DFT results

NbMoS4 (Cm, no. 8), 2D sheet, 2 layers by optB88-vdW → work function 6.24 eV
NbWS2Se2, neutral Se vacancy (next to 2 Nb and 1 W) in a sheet, 36-atom cell by DFT (PBEsol) (remark: doubtful) → work function 5.61 eV
(0001) ilmenite cobalt titanate surface, 4.7 Å film by PBEsol+U (remark: doubtful: the cells may be in different spin or electronic states, so their differences needn't come from the stated change) → work function 5.48 eV
(110) PdNiSi2 surface (Pmm2, no. 25), 9.1 Å film by DFT-LDA → work function 4.99 eV
KNi2Se2 (I4/mmm), (101) surface, 11.1 Å film by DFT (PBEsol) → work function 4.28 eV
Hf3ZrN4 (Imm2), (100) surface, 6.3 Å film by DFT (PBE) → work function 3.87 eV
(001) CoNiGeSi surface (P21/m, no. 11), 11.7 Å film by DFT (PBEsol) → work function 4.55 eV
La2TeI2 (R-3m, no. 166), 2D sheet, 1 layer by PBE+D3(BJ) → work function 3.80 eV
TaWN2 (Imm2), (100) surface, 5.8 Å film by DFT (PBEsol) → work function 4.57 eV
(100) IrRh2Sn surface (I4/mmm, no. 139), 5.9 Å film by DFT (PBEsol) → work function 4.92 eV
(100) Zr3Ga2 surface (P4/mbm, no. 127), 3.6 Å film by r2SCAN meta-GGA → work function 3.86 eV
(100) CoNi2Si6 surface (Immm, no. 71), 3.8 Å film by DFT (PBE) → work function 4.63 eV
(110) rocksalt tin selenide surface (Fm-3m, no. 225), 18.9 Å film by HSE03 (remark: doubtful: the step to a band edge, which was taken from another method's bands, may not hold here) → work function 4.29 eV; vs experimental value: SnSe (Pnma): work function 3.9 eV
(010) Ge2SiC3 surface (Cm, no. 8), 8.0 Å film by DFT-LDA → work function 4.70 eV
ZrPbPBr (Pmn21, no. 31), 2D sheet, 1 layer by optB88-vdW → work function 4.45 eV
(11-20) MoRu surface (P-6m2, no. 187), 5.5 Å film by DFT-LDA → work function 4.66 eV
(100) titanium monosilicide surface (Cmmm, no. 65), 3.6 Å film by DFT (PBEsol) → work function 3.80 eV
(11-20) delafossite PdCoO2 surface, 7.0 Å film by DFT-LDA → work function 4.93 eV; vs experimental value: PdCoO2 (R-3m): work function 7.8 eV (single crystal, (0001) face, scanning tunnelling microscopy)
rock-salt ZrN (Fm-3m), (001) surface, 9.2 Å film by DFT-LDA → work function 2.56 eV; vs experimental value: ZrN (Fm-3m): work function 3.9 eV
Co2NiSi6 (I4/mmm), (100) surface, 5.6 Å film by DFT (PBEsol) → work function 4.94 eV
(100) SrCu2Sb2 surface (P4/nmm, no. 129), 4.5 Å film by DFT (PBEsol) → work function 3.90 eV
(100) Ag2NiSn surface (P4/nmm, no. 129), 8.4 Å film by WC → work function 4.48 eV
iron diarsenide, (100)-oriented slab, about 10 Å thick by DFT-LDA → work function 4.72 eV
(100) ZrTiGe2Si2 surface (C2, no. 5), 4.4 Å film by DFT (PBE) → work function 4.46 eV
BeOs2Si, (110)-oriented slab, about 8 Å thick (on the ordered crystal's own axes), with Cd for the outermost Be by DFT (PBE) → work function 4.36 eV
HfSSe, Bi incorporated on the Hf sublattice in a sheet, 8.33% Bi by DFT (PBE) (remark: doubtful: the k-mesh, or the interpolation on it, may be too coarse) → work function 6.02 eV
FeCoNi (I4mm), (100) surface, 4.9 Å film by r2SCAN meta-GGA → work function 4.48 eV
AlCu, (100)-oriented slab, about 9 Å thick, with Ti for the outermost Al by DFT (PBEsol) → work function 3.74 eV
(001) manganese selenide surface (Fm-3m, no. 225), 13.1 Å film by DFT (PBEsol) (remark: not the ground state) → work function 4.05 eV
(0001) rhenium surface (P63/mmc, no. 194), 11.2 Å film by DFT (PBEsol) → work function 4.80 eV; vs experimental value: Re (hcp, P63/mmc): work function 5.5 eV ((0001) face, highest reported value)
niobium monoxide, (110)-oriented slab, about 8 Å thick, with W for the outermost Nb by r2SCAN meta-GGA → work function 4.30 eV
NiCu2, (010)-oriented slab, about 11 Å thick, with Ag for the outermost Cu by DFT-LDA → work function 5.08 eV